Crystal; Space group; System; Method; Remark; Result; observed
Fe2SeTe; P4mm; -; DFT-LDA; -; mean atomic volume 19 A^3/atom; -
hcp Ag; -; (0001) biaxial strain, ε = +3%; PET-OMat-S (machine-learned potential); -; min. optical phonon freq. at Γ (imag. as negative) 67.95 cm-1; -
LiAuCl2; R-3m; -; DFT (PBE); -; electron effective mass m* 0.36 m0; -
Cs6OCl4; R-3c; (0001) biaxial strain, ε = +1%; DFT (PBE); -; "cell length a 13.71 Å; lattice parameter c 16.86 Å; ρ 3.466 g/cm^3; mean NN distance 3.140 Å; minimum first-shell distance around Cl 3.470 Å; d_max from Cl to its first coordination shell 3.931 Å"; unstrained Cs6OCl4 (R-3c): a = 13.247, c = 16.58 Å (diffraction)
Ti2N2O; Cmc21; +1% axial strain in the [100] direction; HSE03; -; calculated electronic band gap 3.0 eV; -
NiAs-type MoN; P63/mmc; -0.5% axial strain in the [0001] direction; MACE-MPA-0 (machine-learned potential); -; "ΔE vs. the undeformed cell 0.205 meV per atom; stress along the uniaxial loading direction (positive for tension) -1.279 GPa"; -
rock-salt TaC; Fm-3m; -; SevenNet-0 (machine-learned potential); -; "Hill-averaged shear modulus GH 128.3 GPa; E_Hill 339.3 GPa; relative energy vs. the P-62m polymorph -415.0 meV per atom"; shear modulus = 220 GPa (B1, 300 K), Young's modulus = 560 GPa
VSi3C4; P3m1; at the lattice parameters of NbSi3C4; DFT (PBEsol); -; net magnetization 0.1 μ_B/atom; -
BaSrHf2O6; R3m; at the lattice parameters of BaSrTi2O6; HSEsol; -; calculated minimum direct band gap 5.240 eV; -
NbMo2ReS8; P3m1; -; HSE06 hybrid DFT; doubtful: the k-mesh, or the interpolation on it, may be too coarse; net magnetization 0.1 μ_B/atom; -
VSi5C6; P-4m2; -; DFT (PBE); -; electronic DOS in a window of about ±0.4 eV centered on the Fermi energy 0.217 states/eV per atom; -
moissanite-6H (SiC); -; (10-10) biaxial strain, ε = +1%; DFT (PBE); -; "lattice parameter c 15.33 Å; ρ 3.122 g/cm^3; mean NN distance 1.898 Å; minimum first-shell distance around C 1.897 Å; d_max from C to its first coordination shell 1.919 Å; out-of-plane strain ε⊥ for the (10-10) orientation -0.314 %"; "SiC (6H, P63mc): density = 3.22 g/cm³ (ceramic, commercial pressure-densified, proprietary additives); unstrained SiC (6H, P63mc): a = 3.073, c = 15.079 Å"
LuTlNi6O8; Pm-3; -; PBE+U; -; net magnetization 0.6 μ_B/atom; -
ZrTiTa2Si2; Amm2; under 12 GPa pressure; r2SCAN meta-GGA; -; calculated electronic band gap 0.0 eV; -
BiSbTe2; P3m1; (0001) plane strained biaxially by -3.6%, remaining dimensions unchanged; MACE-MPA-0+D3(BJ) (machine-learned potential); without LO-TO splitting; top zone-centre optical mode 178 cm-1; -
InGa3Se2S2; P3m1; +3% axial strain in the [1-100] direction; MACE-MPA-0+D3(BJ) (machine-learned potential); -; "ΔE vs. the undeformed cell 5.072 meV per atom; stress along the uniaxial loading direction (positive for tension) 2.187 GPa"; -
TaReS4; P-6m2; -; PBE+D3(BJ); -; E_form -0.8 eV atom⁻¹; -
V2O5; I4/mmm; under 8 GPa pressure; DFT (PBE); -; electronic DOS in a window of about ±0.2 eV centered on the Fermi energy 0.285 states/eV per atom; -
Pb2CaCl6; I4/mmm; -; DFT (PBE); -; E_form -1.5 eV atom⁻¹; -
Ca2TiMnO6; P4/mmm; -; DFT-LDA; not the ground state; "ρ 4.407 g/cm^3; mean NN distance 2.003 Å; cell length a 3.755 Å; lattice parameter c 7.453 Å; mean distance between the calcium site and the 12 closest atoms 2.649 Å"; -
Ta3Mo2CrN6; C2/m; (001) biaxial strain, ε = -2.25%; DFT (PBE); -; "electronic DOS in a window of about ±0.4 eV centered on the Fermi energy 0.368 states/eV per atom; ΔE vs. the undeformed cell 22.87 meV per atom; mean in-plane stress σ∥ (positive = tensile) -16.22 GPa"; -
BaNiSe2; R-3m; (0001) biaxial strain, ε = +1%; optB88-vdW; -; maximum site-projected spin moment 1.177 Bohr magnetons; -
Si2TeO3; C2; -; DFT (PBE); -; calculated minimum direct band gap 2.749 eV; -
ScTaO4; C2/c; -; PET-OMat-S (machine-learned potential); -; min. optical phonon freq. at Γ (imag. as negative) 97.07 cm-1; -
Pt2Si; P-62m; at 5 GPa; DFT (PBEsol); -; electronic DOS in a window of about ±0.2 eV centered on the Fermi energy 0.211 states/eV per atom; -
α-GeTe; R3m; -2% biaxial strain in the (0001) plane; PET-OMat-S (machine-learned potential); -; min. optical phonon freq. at Γ (imag. as negative) 113.5 cm-1; -
AlCu; Pm-3m; -; DFT (PBE); -; mean atomic volume 13 A^3/atom; AlCu (C2/m): volume = 14.03 Å³/atom (diffraction)
HfSnSSe3; P3m1; (0001) biaxial strain, ε = +2%; DFT-LDA; -; hole effective mass (harmonic mean over directions) 0.537 m0; -
Sr2CdWO6; Imm2; -; HSE06@PBE; -; calculated electronic band gap 4.8 eV; -
Hg2SeTe; P3m1; -; LAK; -; mean atomic volume 35 A^3/atom; -
B4SbAs2P; P-42m; -; PET-OMat-S (machine-learned potential); -; "stiffness matrix element C44 123.8 GPa; Poisson's ratio (Voigt–Reuss–Hill average) 0.158; empirically predicted hardness HV 16.32 GPa; speed of sound (longitudinal, polycrystalline) 7.314 km s⁻¹; S-wave velocity of the polycrystalline material 4.661 km s⁻¹; ΘD (elastic) 626.5 K"; -
Na2Cu2MoO6; C2; -; DFT (PBEsol); -; maximum site-projected spin moment 0.524 Bohr magnetons; -